We ran HSE on monoclinic SnGeS$_{3}$ (P2$_{1}$/c) and found that its E$_{f}$ is -0.42 eV per atom. When Na2ZnSn2S6 (Fdd2) is calculated with r²SCAN+rVV10, corrected for spin-orbit coupling, the E$_{f}$ is -0.85 eV per atom. We ran r²SCAN0 on orthorhombic copper germanate and found that its E$_{f}$ is -1.50 eV per atom. When body-centered tetragonal niobium dioxide (I4$_{1}$/a) is calculated with PET-OMATPES (a learned potential that was trained on r²SCAN), at its own relaxed structure and not DFT's, the E$_{f}$ is -2.62 eV per atom. Experiment gives NbO2 (I41/a) a formation enthalpy of -795.7 kJ/mol (298 K). We ran PBE0 on potassium red bronze (KMo$_{3}$O$_{9}$) and found that its E$_{f}$ is -1.97 eV per atom. We ran revTPSS on rock salt praseodymium arsenide and found that its E$_{f}$ is -1.58 eV per atom. Experiment gives it a formation enthalpy of -73.4 kcal/mol (NaCl structure). We ran vdW-DF-cx on fluorite thoria and found that its E$_{f}$ is -4.01 eV per atom. Experiment gives it a formation enthalpy of -293 kcal/mol (fluorite, 298 K). We ran LAK on 2H-tungsten diselenide (P6$_{3}$/mmc) and found that its E$_{f}$ is -0.50 eV per atom. In the lab, it shows a formation enthalpy of -190 kJ/mol (at 298 K). We ran r²SCANh on α-Ta5Si3 (I4/mcm) and found that its E$_{f}$ is -0.73 eV per atom. In the lab, it shows a formation enthalpy of -335 kJ/mol (298 K). We ran rVV10 on 1T-SnSe2 (P-3m1) and found that its E$_{f}$ is -0.30 eV per atom. In experiments on SnSe2 (P-3m1), the formation enthalpy is -124.7 kJ/mol (298 K). When trigonal SrGe$_{2}$ (strontium digermanide) (P-3m1) is calculated with r²SCAN+rVV10, the E$_{f}$ is -0.59 eV per atom. When cubic CuF (cuprous fluoride) (F-43m) is calculated with r²SCANh, the E$_{f}$ is -1.02 eV per atom. When FeB-type hafnium monosilicide (Pnma) is calculated with MS2, the E$_{f}$ is -0.74 eV per atom. Experimentally, it has a formation enthalpy of -142 kJ/mol (298 K). We ran rev-vdW-DF2 on B11 ZrAg and found that its E$_{f}$ is -0.15 eV per atom. When monoclinic Pb$_{2}$O$_{3}$ (lead sesquioxide) (P2$_{1}$/c) is calculated with r²SCAN, corrected for spin-orbit coupling, the E$_{f}$ is -0.99 eV per atom. Measurements on it find a formation enthalpy of -1.019 eV/atom (298 K). When antifluorite potassium selenide is calculated with RPBE, the E$_{f}$ is -1.07 eV per atom. As measured, K2Se (Fm-3m) has a formation enthalpy of -395 kJ/mol (298 K).